Relaxed structures from a DFT study of Cu on Cd's site in CdSe (P63mc)

They can include metastable forms and reference structures, such as a clean host or a free molecule. Learned potentials proposed many of the starting structures, and made any amorphous part.

A periodic cell (Cd23CuSe24, charge +3), relaxed in DD-RSH-CAM with forces of up to 0.11 eV/Å left:
48
Lattice="8.6326 0 -7.0431 -4.3163 7.476 -7.0431 4.3163 7.476 7.0431" pbc="T T T"
Cd 6.424 8.736 -10.623
Se 2.147 8.735 -7.951
Se 6.469 8.71 -7.965
Se 4.309 4.987 -7.935
Cd 2.163 6.245 -7.052
Cd 6.5 6.212 -7.078
Cd 4.324 9.973 -7.053
Cd 4.384 2.5 -7.038
Cd -2.163 6.259 -7.044
Se 8.605 2.523 -4.578
Se 4.298 2.484 -4.39
Se -2.139 6.22 -4.389
Se 2.126 6.217 -4.399
Se 6.458 6.24 -4.423
Se -0.01 9.959 -4.429
Se 4.312 9.968 -4.405
Se 8.654 9.96 -4.4
Se 6.475 13.712 -4.424
Cd 6.487 1.257 -3.558
Cd 8.612 4.97 -3.56
Cd -0.007 4.942 -3.459
Cd 4.3 4.985 -3.541
Cd 2.143 8.708 -3.536
Cd 6.479 8.722 -3.53
Cd 4.31 12.464 -3.54
Cd 8.623 12.457 -3.543
Se 4.318 4.993 -0.892
Se 8.65 4.991 -0.909
Se 2.158 8.695 -0.887
Se 6.521 8.735 -0.882
Se 0.014 12.44 -0.893
Se 4.303 12.482 -0.89
Se 2.039 1.306 -0.843
Se 0.019 4.841 -0.789
Se 10.921 8.779 -0.815
Cd 4.335 9.967 -0.051
Cu 0.011 2.491 0.007
Cd 4.288 2.493 -0.04
Cd 2.152 6.208 0.014
Cd 6.492 6.235 -0.015
Cd 10.823 6.248 -0.034
Cd 0.006 9.949 -0.009
Se 6.466 6.237 2.637
Se 4.32 9.97 2.599
Se 2.155 6.252 2.663
Cd 4.304 4.963 3.502
Cd 6.444 8.718 3.548
Cd 2.185 8.738 3.562
